Simulation summary

Formula, Space group, Functional, Result, measured
cadmium aluminate, Pnma, r²SCAN+D3(BJ), formation energy -2.72 eV per atom, "CdAl2O4 (Fd-3m): formation enthalpy = -1917 kJ/mol (298 K, Kubaschewski's thermochemical tables)"
ZrMo2C, P63/mmc, DFT-HSE06, density of states within about 0.2 eV of the Fermi level 0.439 states/eV per atom, -